Fe7Si (space group I4/mmm) was studied in DFT-LDA, where its net magnetic moment μ equals 1.54 μ_B/atom.
Within DFT (PBEsol), Co3P (space group I-4) (in the Mn3P lattice) is found to have a net magnetic moment μ of 0.69 μ_B/atom.
Within DFT-LDA, FePt (space group Pmma) is found to have a net magnetic moment μ of 0.00 μ_B/atom. In the lab, FePt (L1_0, P4/mmm) shows a saturation moment per atom of 1.7 μB (approximate value, magnetometry).
UCu2Si2 (space group I4/mmm) was studied in r2SCAN meta-GGA, where its net magnetic moment μ equals 0.00 μ_B/atom. Experiment gives UCu2Si2 (I4/mmm) a saturation moment per atom of 0.31 μB (single crystal, 4.2 K, magnetisation).